monoclinic Zn₃Sb₂O₈ (C2/c) by r2SCAN => magnetization M 0.00 μB/atom
Ce3NpO8 (R-3m) by r2SCAN => ΔH_f -3.71 eV atom⁻¹
rhombohedral Co₁₀Ba₃O₁₇ (R-3m) by r2SCAN => ΔH_f -1.67 eV atom⁻¹
SrCu2GeS4 (P3221) by r2SCAN => calculated bandgap 1.53 eV; vs experiment: SrCu2GeS4 (trigonal): band gap 2.8 eV
cubic V₂Sm₂O₇ (Fd-3m) by r²SCAN+U => bulk elastic modulus 208 GPa
monoclinic Sn₇Pd₅ (C2) by r2SCAN => mean atomic volume 21.4 A^3/atom
Hf2BBi (P63/mmc) by r²SCAN+rVV10 => elongation of the equilibrium crystal habit 1, Wulff shape flatness 1.183, fraction of the Wulff shape covered by the predominant {hkl} family 30 %, Wulff-averaged surface energy 1.69 J m⁻², energy of formation for a particle 5 nanometres in size -0.330 eV atom⁻¹, sphericity Ψ of the equilibrium particle shape 0.94
tetragonal ZnCdSi₂P₄ (I-4), Na incorporated on the Cd sublattice (Na(Cd)) by the study of a defect (r²SCAN, against HSE06's band edges) => defect formation enthalpy at mid-gap E_F under the growth conditions most favourable to the defect 1.16 eV
hexagonal antiperovskite Ba₃SbN by QSGW => calculated bandgap 1.98 eV
monoclinic V₃AlO₉ (C2/c), (100) facet, on: cation, u: V 0 by r²SCAN+U with 0 eV on V (remark: with the H2O split) => adsorption energy for H₂O bound to a cationic metal or metalloid centre -1.49 eV, H₂O adsorption energy minus NH₃ adsorption energy on a metal/metalloid cation 0.24 eV
orthorhombic Ag₂SrSiSe₄ (I222) by r²SCAN+rVV10 => modulus of rigidity 17 GPa, modulus of elasticity 46 GPa
monoclinic RuNiS₄ (P2₁/c), (010) facet by r2SCAN => ionisation energy 4.73 eV
chalcopyrite-ordered GaSb₀.₅As₀.₅ by r²SCAN+rVV10 => mass density 5.51 g/cm3, ΔE vs. competing phases 17 meV per atom, cohesive energy 3.29 eV atom⁻¹
cubic In₄SiS₄ (Pa-3) by r²SCAN, averaged at 300 K, over all directions => direction-averaged hole mass 1.36 m_0
raspite (WPbO₄) (P2₁/c) by HSE06 => ΔH_f -1.89 eV atom⁻¹; vs experiment: WPbO4 (I41/a): formation enthalpy -1121 kJ/mol (298 K)
tetragonal In₈As₇PS₃₂ (I-4) by HSEsol => calculated bandgap 2.99 eV
alpha′-Ga₂S₃ (Cc) by r2SCAN => mass density 3.56 g/cm3, ΔE vs. competing phases -32 meV per atom, cohesive energy 3.70 eV atom⁻¹; vs experiment: density 3.77 g/cm³ (monoclinic, wurtzite superstructure), cohesive energy 3.92 eV per atom (heats of formation)
wurtzite-stannite CdCu₂SiS₄ by r2SCAN => ionisation energy of a hydrogen-like donor 39.4 meV, hydrogenic donor radius 19.9 Å, static dielectric constant for point-charge screening 9.2
tetragonal Ni₂LaSi₂ (I4/mmm) by r2SCAN => mass density 6.37 g/cm3, ΔE vs. competing phases -9 meV per atom, cohesive energy 5.29 eV atom⁻¹, DOS(E_F) 0.72 per eV per atom
rhombohedral Ni₄SrO₈ (R-3m), (0001) facet by r²SCAN+U (remark: about 3.3 eV more on a face of like energy) => electron affinity (semilocal DFT) 1.96 eV, semilocal IP 2.48 eV
Al2Si2O7 (C2/c), neutral Al vacancy by r²SCAN+rVV10 => change in total supercell magnetisation on introducing a vacancy 3 Bohr magnetons
monoclinic CsBC₂F₈ (P2₁/m), (110) facet by r2SCAN (remark: perhaps lowered by a distortion) => surface energy γ 0.10 J m⁻²
orthorhombic RbGe₃As₃ (Pnma) by HSE06 => calculated smallest valence-to-conduction band separation at the same k-point 1.52 eV, calculated energy gap including spin-orbit interaction 1.47 eV
huntite CaMg₃C₄O₁₂ by r2SCAN => mean atomic volume 10.1 A^3/atom; vs experiment: volume 10.19 Å³/atom (diffraction)